Computed values

triclinic C₈H₈O₂Te₂ (P-1), -1% biaxial strain in the (001) plane | HSE06+D3 | a-axis lattice constant 4.047 Å | b-axis lattice constant 5.868 Å | unit-cell parameter c 10.52 Å | density 2.667 g cm⁻³ | average nearest-neighbour interatomic distance 1.240 Å | minimum distance from Te to its nearest neighbors 2.065 Å
trigonal ordered Sc₀.₅Ga₀.₅N (P3m1) | PBEsol | a-axis lattice constant 3.359 Å | unit-cell parameter c 5.235 Å | density 4.633 g cm⁻³ | average nearest-neighbour interatomic distance 1.984 Å | minimum distance from Ga to its nearest neighbors 1.943 Å | maximum first-shell bond length around gallium 2.013 Å
trigonal V₂WN₃ (P3) | r2SCAN | a-axis lattice constant 4.988 Å | unit-cell parameter c 5.460 Å | density 9.251 g cm⁻³ | average nearest-neighbour interatomic distance 1.972 Å | minimum distance from V to its nearest neighbors 1.905 Å | maximum first-shell bond length around vanadium 2.071 Å
orthorhombic chromium ditelluride (Pnnm), +1% biaxial strain in the (001) plane | PBEsol (remark: not the ground state) | a-axis lattice constant 5.591 Å | b-axis lattice constant 6.580 Å | unit-cell parameter c 3.814 Å | density 7.271 g cm⁻³ | average nearest-neighbour interatomic distance 2.644 Å | minimum distance from Cr to its nearest neighbors 2.644 Å
CoNiB (Aem2), +0.75% biaxial strain in the (100) plane | PBEsol | a-axis lattice constant 6.916 Å | b-axis lattice constant 4.180 Å | unit-cell parameter c 7.025 Å | density 8.401 g cm⁻³ | average nearest-neighbour interatomic distance 2.101 Å | minimum distance from B to its nearest neighbors 2.090 Å
tetragonal CaAg₂O₄ (I4₁/a) | r2SCAN | a-axis lattice constant 5.946 Å | unit-cell parameter c 10.07 Å | density 5.969 g cm⁻³ | average nearest-neighbour interatomic distance 2.066 Å
monoclinic hexaindium heptasulfide (P2₁/m), -1.5% biaxial strain in the (001) plane | r2SCAN | a-axis lattice constant 9.031 Å | b-axis lattice constant 3.850 Å | unit-cell parameter c 17.61 Å | density 5.054 g cm⁻³ | average nearest-neighbour interatomic distance 2.610 Å | minimum distance from In to its nearest neighbors 2.541 Å [experimental value: In6S7 (P21/m): a = 9.088 Å (on the paper's own axes)]
orthorhombic SrCu₂O₃ (Pmmn), at 10 GPa | PBEsol | a-axis lattice constant 3.860 Å | b-axis lattice constant 11.33 Å | unit-cell parameter c 3.262 Å | density 6.114 g cm⁻³ | average nearest-neighbour interatomic distance 1.975 Å | minimum distance from Sr to its nearest neighbors 2.526 Å
hexagonal U₂Co₃Al (P6₃/mmc) | PBEsol | a-axis lattice constant 5.054 Å | unit-cell parameter c 7.581 Å | density 13.46 g cm⁻³ | average nearest-neighbour interatomic distance 2.512 Å [experimental value: a = 5.12, c = 7.693 Å (MgZn2 type), density 12.97 g/cm³ (MgZn2 type, X-ray density)]
orthorhombic Au₆GaBi (Pmm2) | PBEsol | a-axis lattice constant 4.240 Å | b-axis lattice constant 6.531 Å | unit-cell parameter c 5.447 Å | density 16.08 g cm⁻³ | average nearest-neighbour interatomic distance 2.770 Å
hexagonal Sr₃MnN₃ (P6₃/m), +1% biaxial strain in the (0001) plane | r2SCAN | a-axis lattice constant 7.746 Å | unit-cell parameter c 5.227 Å | density 4.400 g cm⁻³ | average nearest-neighbour interatomic distance 2.131 Å | minimum distance from Sr to its nearest neighbors 2.653 Å | maximum first-shell bond length around strontium 2.913 Å [experimental value: unstrained Sr3MnN3 (P63/m): a = 7.642 Å]
tetragonal Gd₃S₂F₄ (I4/mmm), +1.5% uniaxial strain along [001] | PBEsol | a-axis lattice constant 3.854 Å | unit-cell parameter c 19.63 Å | density 6.968 g cm⁻³ | average nearest-neighbour interatomic distance 2.517 Å | minimum distance from Gd to its nearest neighbors 2.338 Å | maximum first-shell bond length around gadolinium 2.795 Å
monoclinic nickel(II) tungstate (P2/c), at 8 GPa | r2SCAN | a-axis lattice constant 4.506 Å | b-axis lattice constant 5.592 Å | unit-cell parameter c 4.865 Å | density 8.304 g cm⁻³ | average nearest-neighbour interatomic distance 1.871 Å | minimum distance from Ni to its nearest neighbors 2.001 Å [experimental value: NiWO4 (P2/c): a = 4.6, b = 5.666, c = 4.912 Å (powder X-ray diffraction, on the paper's own axes)]
tetragonal ScPb₂TaO₆ (P4/mmm), at 4 GPa | r2SCAN | a-axis lattice constant 4.029 Å | unit-cell parameter c 8.130 Å | density 9.265 g cm⁻³ | average nearest-neighbour interatomic distance 2.132 Å | minimum distance from Pb to its nearest neighbors 2.694 Å | maximum first-shell bond length around lead 3.039 Å
orthorhombic ordered Zr₀.₅Ti₀.₅Si₀.₇₅Ge₀.₂₅Te (Fmm2) | PBEsol | a-axis lattice constant 7.295 Å | b-axis lattice constant 7.298 Å | unit-cell parameter c 17.89 Å | density 6.593 g cm⁻³ | average nearest-neighbour interatomic distance 2.718 Å
cubic Sr₂FeCrSe₆ (Fm-3m), at 8 GPa | PBEsol | a-axis lattice constant 9.376 Å | density 6.100 g cm⁻³ | average nearest-neighbour interatomic distance 2.528 Å | minimum distance from Cr to its nearest neighbors 2.362 Å | maximum first-shell bond length around chromium 2.362 Å | ΔV/V -9.952 %
triclinic C₄N₅S₃ (P-1), at 1 GPa | r²SCAN+D3(BJ) | a-axis lattice constant 4.075 Å | b-axis lattice constant 8.271 Å | unit-cell parameter c 9.740 Å | density 2.311 g cm⁻³ | average nearest-neighbour interatomic distance 1.427 Å | minimum distance from N to its nearest neighbors 1.322 Å [experimental value: C4N5S3 (P-1): a = 4.446, b = 8.407, c = 9.671 Å (single crystal, 293 K, single-crystal X-ray diffraction, on the paper's own axes)]
D03 trimanganese silicide, -1% uniaxial strain along [111] | PBEsol (remark: doubtful) | a-axis lattice constant 5.556 Å | density 7.471 g cm⁻³ | average nearest-neighbour interatomic distance 2.386 Å | minimum distance from Mn to its nearest neighbors 2.386 Å | maximum first-shell bond length around manganese 2.413 Å | ⟨ε⊥⟩ 0.236 % [experimental value: unstrained Mn3Si (Fm-3m): a = 5.715 Å (diffraction); unstrained Mn3Si (cubic, Fm-3m): density 6.6 g/cm³ (theoretical density)]
Ni2In (Pnma), +1.5% uniaxial strain along [001] | r2SCAN | a-axis lattice constant 5.305 Å | b-axis lattice constant 3.886 Å | unit-cell parameter c 7.913 Å | density 9.454 g cm⁻³ | average nearest-neighbour interatomic distance 2.569 Å | minimum distance from In to its nearest neighbors 2.548 Å
D022 VPt₃, -1.2% biaxial strain in the (001) plane | PBEsol | a-axis lattice constant 3.793 Å | unit-cell parameter c 7.918 Å | density 18.55 g cm⁻³ | average nearest-neighbour interatomic distance 2.682 Å | minimum distance from Pt to its nearest neighbors 2.682 Å | maximum first-shell bond length around platinum 2.741 Å [experimental value: unstrained VPt3 (I4/mmm): a = 3.846, c = 7.796 Å]
trigonal AgCo₄Ni₃ (P3m1), -0.75% biaxial strain in the (0001) plane | PBEsol | a-axis lattice constant 2.502 Å | unit-cell parameter c 16.43 Å | density 9.689 g cm⁻³ | average nearest-neighbour interatomic distance 2.443 Å | minimum distance from Ag to its nearest neighbors 2.502 Å | maximum first-shell bond length around silver 2.731 Å
TaTi2O6 (P312) | r2SCAN | a-axis lattice constant 5.058 Å | unit-cell parameter c 4.392 Å | density 6.361 g cm⁻³ | average nearest-neighbour interatomic distance 1.997 Å
tetragonal Cs₂MgSnTe₄ (I-42m) | PBEsol | a-axis lattice constant 9.051 Å | unit-cell parameter c 7.394 Å | density 5.040 g cm⁻³ | average nearest-neighbour interatomic distance 3.017 Å
cubic Mg₂SnSe₄ (Fd-3m) | r2SCAN | a-axis lattice constant 11.14 Å | density 4.637 g cm⁻³ | average nearest-neighbour interatomic distance 2.606 Å | minimum distance from Se to its nearest neighbors 2.569 Å | maximum first-shell bond length around selenium 2.699 Å
orthorhombic TiRhCu (Cmcm) | PBEsol | a-axis lattice constant 3.337 Å | b-axis lattice constant 12.44 Å | unit-cell parameter c 3.889 Å | density 8.817 g cm⁻³ | average nearest-neighbour interatomic distance 2.565 Å
tetragonal ordered In₀.₅Ga₀.₅Bi (I-42d), +2.4% biaxial strain in the (001) plane | r2SCAN | a-axis lattice constant 6.722 Å | unit-cell parameter c 12.71 Å | density 6.970 g cm⁻³ | average nearest-neighbour interatomic distance 2.819 Å | minimum distance from Ga to its nearest neighbors 2.776 Å | maximum first-shell bond length around gallium 2.776 Å
trigonal MgCdZn₄O₆ (P3), +3% biaxial strain in the (0001) plane | HSE06 | a-axis lattice constant 5.926 Å | unit-cell parameter c 5.111 Å | density 5.279 g cm⁻³ | average nearest-neighbour interatomic distance 2.009 Å | minimum distance from O to its nearest neighbors 1.966 Å | maximum first-shell bond length around oxygen 2.274 Å
tetragonal Sr₂Pd₄As₃ (I-4m2) | r2SCAN | a-axis lattice constant 4.338 Å | unit-cell parameter c 19.95 Å | density 7.304 g cm⁻³ | average nearest-neighbour interatomic distance 2.657 Å | minimum distance from Sr to its nearest neighbors 3.255 Å | maximum first-shell bond length around strontium 3.503 Å
rhombohedral BeZn₃TeS₃ (R3m) | r2SCAN | a-axis lattice constant 7.685 Å | unit-cell parameter c 9.497 Å | density 4.399 g cm⁻³ | average nearest-neighbour interatomic distance 2.266 Å
Nb (Im-3m) | r2SCAN | a-axis lattice constant 3.302 Å | density 8.573 g cm⁻³ | average nearest-neighbour interatomic distance 2.859 Å | smallest separation between any niobium atom and another atom 2.859 Å [experimental value: a = 3.294 Å (bcc, 293 K, X-ray diffraction), density 8.57 g/cm³ (bc cubic, 293 K)]
trigonal Cd₃SSe₂ (P3m1), +3.6% uniaxial strain along [0001] | r2SCAN | a-axis lattice constant 4.235 Å | unit-cell parameter c 21.71 Å | density 5.193 g cm⁻³ | average nearest-neighbour interatomic distance 2.616 Å | minimum distance from Se to its nearest neighbors 2.651 Å | maximum first-shell bond length around selenium 2.693 Å
double perovskite strontium yttrium tantalate, at 12 GPa | r2SCAN | a-axis lattice constant 5.687 Å | b-axis lattice constant 5.755 Å | unit-cell parameter c 9.859 Å | density 6.806 g cm⁻³ | average nearest-neighbour interatomic distance 2.087 Å | minimum distance from Sr to its nearest neighbors 2.436 Å